Computed values

At the PET-OMat-S+D3(BJ) (machine-learned potential) level, Sb$_{2}$SeTe$_{2}$ (space group C2/m, #12) (remark: without LO-TO splitting) shows an ω$_{max}$(Γ) of 177 cm⁻¹. In experiments on Sb2SeTe2 (rhombohedral tetradymite-type, R-3m), the highest zone-centre phonon is 168 cm⁻¹ (300 K, polarised micro-Raman).
According to SevenNet-0 (machine-learned potential), calcium nitride fluoride (space group P-3m1, #164) (remark: without LO-TO splitting) has an ω$_{max}$(Γ) of 475 cm⁻¹.
According to GFN1-xTB (tight binding), ordered W$_{0.5}$Mo$_{0.5}$Se$_{2}$ (space group P-6m2, #187) (+2.25% biaxial strain in the (0001) plane) (remark: without LO-TO splitting) has an ω$_{max}$(Γ) of 295 cm⁻¹.
According to SevenNet-l3i5 (machine-learned potential), Ir2GeSi (space group Pmn21) (remark: without LO-TO splitting) has an ω$_{max}$(Γ) of 389 cm⁻¹.